[r2SCAN+rVV10, quasi-harmonic to first order] Al2Te2Se (Imm2, orthorhombic): α_V/3 at 300 K (r2SCAN) = 8.8 ×10⁻⁶ K⁻¹, r²SCAN mean coefficient of linear thermal expansion (CLTE) between 300 and 1000 K = 9.3 ×10⁻⁶ K⁻¹, r2SCAN Grüneisen parameter γ at 300 K = 0.58, (∂P/∂T)_V at 300 K (r2SCAN) = 0.74 MPa/K
[r2SCAN, quasi-harmonic to first order] tetragonal Zn2TiO4: α_V/3 at 300 K (r2SCAN) = 8.5 ×10⁻⁶ K⁻¹, r²SCAN mean coefficient of linear thermal expansion (CLTE) between 300 and 1000 K = 10.0 ×10⁻⁶ K⁻¹, r2SCAN Grüneisen parameter γ at 300 K = 1.49, (∂P/∂T)_V at 300 K (r2SCAN) = 4.47 MPa/K; vs experimental value: Zn2TiO4 (alloy, Fd-3m): linear thermal expansion coefficient 11.7 10⁻⁶/K (293 to 1298 K, high-temperature powder XRD)